Computed values

Sr2IrZn (Amm2) was studied in vdW-DF2, where its V/N equals 29.7 Å³ per atom. V2Ga (I4/mmm) was studied in HSE06, where its V/N equals 13.6 Å³ per atom. Ag2CoSiO4 (I-42m) was studied in N12, where its V/N equals 12.6 Å³ per atom. Within MACE-MPA-0 (machine-learned potential), Zr2CoRh (P4/mmm) is found to have a V/N of 17.2 Å³ per atom. Within r2SCAN, MoPt3 (I4/mmm) is found to have a V/N of 15.2 Å³ per atom. Within MACE-MPA-0 (machine-learned potential), KSrBiI6 (P312) is found to have a V/N of 51.2 Å³ per atom. When Li2O (Fm-3m) is measured, the volume is 8.19 Å³/atom (diffraction). Within OFR2, Li2O (P42/mnm) is found to have a V/N of 9.4 Å³ per atom. Experimentally, unstrained C (Fd-3m) has a volume of 5.67 Å³/atom (293 K, diffraction). C (Fd-3m) (-2.4% [111] uniaxial strain) was studied in PET-OMat-S (machine-learned potential), where its V/N equals 5.6 Å³ per atom. RbOsF6 (R-3m) was studied in MS-B86bl, where its V/N equals 19.7 Å³ per atom. Fe4AlGe3 (Im-3m) was studied in HSE06, where its V/N equals 11.2 Å³ per atom. Within HSEsol, Ba2FeInO6 (Fm-3m) (remark: not the ground state) is found to have a V/N of 12.7 Å³ per atom. Within PET-OMAD-S (machine-learned potential), SnSi9 (Imm2) is found to have a V/N of 21.2 Å³ per atom. CaZnGeH (P4/nmm) was studied in MACE-MPA-0 (machine-learned potential), where its V/N equals 16.8 Å³ per atom. BaSnN (P42/mmc) was studied in r2SCAN, where its V/N equals 24.8 Å³ per atom. Within HSE06, Ag2CoSnS4 (I-42m) is found to have a V/N of 23.0 Å³ per atom. Sc2AgGa3 (Pmm2) (at a pressure of 12 GPa) was studied in PBEsol, where its V/N equals 15.8 Å³ per atom. Pd5In (P-62m) was studied in vdW-DF3-opt1, where its V/N equals 15.5 Å³ per atom. In experiments on SiS2 (Ibam), the volume is 24.65 Å³/atom (diffraction). orthorhombic SiS2 (Ibam) was studied in PBEsol+D3(BJ) (remark: doubtful: it relaxed to a cell whose proportions differ from the given one's by over 8%), where its V/N equals 22.0 Å³ per atom. SnGe (F-43m) was studied in mBEEF, where its V/N equals 28.8 Å³ per atom. Ta2Mo2CN (P-3m1) was studied in r²SCAN+SOC, where its V/N equals 13.1 Å³ per atom. YScSb (P4/nmm) was studied in mBEEF, where its V/N equals 25.6 Å³ per atom. CaHfP (P4/nmm) was studied in r2SCAN, where its V/N equals 21.6 Å³ per atom. Within PET-MAD-S 1.6 (machine-learned potential), Nb5Ge (Cmmm) is found to have a V/N of 17.5 Å³ per atom. Within r²SCAN+D3(BJ)-ATM, Ca2ScAg3 (P4/mmm) is found to have a V/N of 22.7 Å³ per atom. Within vdW-DF-C09, Na3AlAs2 (Ibam) is found to have a V/N of 23.7 Å³ per atom. Within PET-OMat-S+D3(BJ) (machine-learned potential), GaSbSSe3 (P1) is found to have a V/N of 26.7 Å³ per atom. SnSi2Ge3 (P3m1) (-1.5% isotropic strain within the (0001) plane) was studied in MS0, where its V/N equals 23.0 Å³ per atom. MgYCuAsP (Cm) was studied in r2SCAN, where its V/N equals 19.8 Å³ per atom. Experiment gives Zr2Ni (I4/mcm) a volume of 18.32 Å³/atom (diffraction). C16 Zr2Ni (I4/mcm) was studied in PBEsol, where its V/N equals 17.7 Å³ per atom. Na2TlPO4 (I-42m) was studied in HSE06, where its V/N equals 14.8 Å³ per atom. PrAuGe (P63mc) was studied in PBEsol, where its V/N equals 21.7 Å³ per atom. Within PBEsol, Pd3In (R-3m) is found to have a V/N of 15.6 Å³ per atom.